Calculated properties

Bi2FeInO6 (bismuth iron indium oxide) [No. 146], T/K = 300 by r2SCAN+U → lattice thermal conductivity 2.9 W/(m K), isotopically pure lattice thermal conductivity 3.0 W/(m K), lattice thermal conductivity in 100 nm grains 2.1 W/(m K), lattice thermal diffusivity 1.2 mm²/s, isochoric heat capacity 2.55 MJ/(m³ K), heat capacity weighted anharmonic linewidth percent of frequency 5.2
RbGdO2 [R-3m], at 600 K by r2SCAN → lattice thermal conductivity 3.1 W/(m K), isotopically pure lattice thermal conductivity 3.1 W/(m K), lattice thermal conductivity in 100 nm grains 2.7 W/(m K), lattice thermal diffusivity 1.4 mm²/s, isochoric heat capacity 2.27 MJ/(m³ K), heat capacity weighted anharmonic linewidth percent of frequency 4.8
Sr3Ga3SbSi2O14 [No. 150], T/K = 300 by r2SCAN → lattice thermal conductivity 2.0 W/(m K), isotopically pure lattice thermal conductivity 2.0 W/(m K), lattice thermal conductivity in 100 nm grains 1.7 W/(m K), lattice thermal diffusivity 0.86 mm²/s, isochoric heat capacity 2.28 MJ/(m³ K), heat capacity weighted anharmonic linewidth percent of frequency 2.6
tetragonal LiLuF4, T/K = 300 by r2SCAN → lattice thermal conductivity (a) 5.0 W/(m K), lattice thermal conductivity (b) 5.0 W/(m K), lattice thermal conductivity (c) 6.0 W/(m K) [lab value: thermal conductivity = 5 W/(m K) (in the basal plane, 300 K), thermal conductivity = 6.3 W/(m K) (scheelite, single crystal, along c, undoped)]
ZnCoF6 (zinc cobalt fluoride) [No. 148], T/K = 600 by r2SCAN+U → lattice thermal conductivity 2.8 W/(m K), isotopically pure lattice thermal conductivity 2.8 W/(m K), lattice thermal conductivity in 100 nm grains 2.4 W/(m K), lattice thermal diffusivity 0.81 mm²/s, isochoric heat capacity 3.47 MJ/(m³ K), heat capacity weighted anharmonic linewidth percent of frequency 6.9
HoVO4 (holmium vanadium oxide) [No. 88], T/K = 300 by r2SCAN → lattice thermal conductivity (a) 7.1 W/(m K), lattice thermal conductivity (b) 7.1 W/(m K), lattice thermal conductivity (c) 5.8 W/(m K)
ordered CaTe0.8Se0.2 [No. 71], T/K = 600 by r2SCAN+rVV10 → lattice thermal conductivity (a) 3.4 W/(m K), lattice thermal conductivity (b) 3.8 W/(m K), lattice thermal conductivity (c) 2.8 W/(m K)
ordered GeSe0.75S0.25 [No. 2], T/K = 300 by r2SCAN+rVV10 → lattice thermal conductivity (a) 5.0 W/(m K), lattice thermal conductivity (b) 4.8 W/(m K), lattice thermal conductivity (c) 2.1 W/(m K)
Na3LiZnTeO6 [No. 5], T/K = 300 by r2SCAN → lattice thermal conductivity 3.6 W/(m K), isotopically pure lattice thermal conductivity 3.6 W/(m K), lattice thermal conductivity in 100 nm grains 2.7 W/(m K), lattice thermal diffusivity 1.2 mm²/s, isochoric heat capacity 3.02 MJ/(m³ K), heat capacity weighted anharmonic linewidth percent of frequency 3.2
SrGa2Te2Se2 [No. 66], T/K = 300 by r2SCAN+rVV10 → lattice thermal conductivity (a) 2.5 W/(m K), lattice thermal conductivity (b) 1.2 W/(m K), lattice thermal conductivity (c) 1.1 W/(m K)
SbB2O4F [No. 145], T/K = 600 by r2SCAN → lattice thermal conductivity 1.7 W/(m K), isotopically pure lattice thermal conductivity 1.7 W/(m K), lattice thermal conductivity in 100 nm grains 1.6 W/(m K), lattice thermal diffusivity 0.53 mm²/s, isochoric heat capacity 3.29 MJ/(m³ K), heat capacity weighted anharmonic linewidth percent of frequency 4.7
CdMn3Br8 (cadmium manganese bromide) [No. 166], T/K = 300 by r2SCAN+U+rVV10 → lattice thermal conductivity (a) 2.5 W/(m K), lattice thermal conductivity (b) 2.5 W/(m K), lattice thermal conductivity (c) 0.67 W/(m K)
ordered Ga0.5Al0.5N [No. 122], T/K = 300 by r2SCAN → lattice thermal conductivity (a) 98 W/(m K), lattice thermal conductivity (b) 98 W/(m K), lattice thermal conductivity (c) 100 W/(m K)
Sb2S3 [No. 12], T/K = 300 by r2SCAN+rVV10 → lattice thermal conductivity (a) 1.1 W/(m K), lattice thermal conductivity (b) 4.4 W/(m K), lattice thermal conductivity (c) 0.55 W/(m K) [lab value: Sb2S3 (Pnma): thermal conductivity = 1.3 W/(m K) (300 K)]
Ga2SeS2 [No. 9], T/K = 600 by r2SCAN → lattice thermal conductivity 3.0 W/(m K), isotopically pure lattice thermal conductivity 3.0 W/(m K), lattice thermal conductivity in 100 nm grains 1.9 W/(m K), lattice thermal diffusivity 1.7 mm²/s, isochoric heat capacity 1.73 MJ/(m³ K), heat capacity weighted anharmonic linewidth percent of frequency 2.9
Sn3Se2S2 [No. 12], T/K = 300 by r2SCAN+rVV10 → lattice thermal conductivity 2.2 W/(m K), isotopically pure lattice thermal conductivity 2.2 W/(m K), lattice thermal conductivity in 100 nm grains 1.6 W/(m K), lattice thermal diffusivity 1.5 mm²/s, isochoric heat capacity 1.41 MJ/(m³ K), heat capacity weighted anharmonic linewidth percent of frequency 2.0